Computed values

LDA run on Mg2AlSi2 (Immm), +0.8% uniaxial strain along [010] finished: volume per atom = 17.9 Å³/atom
PBEsol run on TaZrCo4Mo2 (P-4m2) finished: volume per atom = 13.4 Å³/atom
PET-OMAD-S (machine-learned potential) run on CuGa2Te4 (P-42m) finished: lowest optical phonon frequency at Γ (imaginary shown as negative) = 55.77 cm⁻¹
PBEsol+DMFT run on Fe2Co4Si3Ge (Pmm2), -1% uniaxial strain along [001] finished: largest paramagnetic-state d-shell local moment at long times = 1.763 μ_B, maximum equal-time d-shell moment = 2.264 μ_B
GLLB-SC run on WAlO4 (C2/m), +3% biaxial strain in the (100) plane, other dimensions held (remark: doubtful) finished: conduction-band effective mass = 3.13 m₀
HSE06 run on ScWO4 (Cmmm) finished: volume per atom = 11.5 Å³/atom
MACE-MPA-0 (machine-learned potential) run on Ti4Ag3AuCd8 (I4/mmm) finished: enthalpy of formation = 0.03 eV/atom
mBEEF run on cubic Laves phase LaFe2 finished: enthalpy of formation = 0.12 eV/atom
rVV10 run on Mo3Se2S2Te2 (Cm), at 4.5 GPa (remark: doubtful) finished: conduction-band effective mass = 0.61 m₀
r²SCAN+D3(BJ) run on MoSe2 (P-6m2) finished: volume per atom = 22.3 Å³/atom
HSE06+D3(BJ) run on C4H3IN2 (Pnma) (remark: doubtful: the cells may differ in a second way, such as a distortion that only some of them made, so their differences needn't come from the stated change) finished: theoretical band gap E_g = 3.87 eV
rev-vdW-DF2 run on AuI (Cmcm) finished: volume per atom = 33.7 Å³/atom [lab value: AuI (P42/ncm): volume = 32.48 Å³/atom (diffraction)]
rev-vdW-DF2 run on A7 phosphorus, -1% biaxial strain in the (0001) plane finished: DOS within ~0.2 eV of E_F = 0.168 states/eV per atom, mean Fermi velocity ⟨v_F⟩ = 6.456 10⁵ m/s, strain energy E_s = 1.907 meV/atom, average in-plane normal stress (+ tensile, − compressive) = -1.774 GPa
rVV10 run on C4H4Br2HgN2 (C2/c) (remark: doubtful) finished: m_h* (harmonic average over directions) = 0.851 m₀
WC run on CrMoO6 (P4/mmm) (remark: doubtful: it includes the strain energy of another functional's geometry) finished: enthalpy of formation = -1.56 eV/atom
PBEsol run on Mg2Ni10As3P (C2), +3% biaxial strain in the (010) plane, other dimensions held finished: theoretical band gap E_g = 0.00 eV